First-principles data

With GGA-PBEsol, we obtain for Zn$_{4}$MgSe$_{4}$Te (Imm2, No. 44) (remark: without LO-TO splitting) a highest phonon wavenumber at q = 0 (without LO–TO splitting) of 321 cm⁻¹.

Experiment gives Ag2BaS2 (P-3m1) a volume of 23.97 Å³/atom (diffraction). Calculations on Ag$_{2}$BaS$_{2}$ (P$\bar{3}$m1, No. 164) with LDA yield a mean atomic volume of 22.4 Å³ per atom.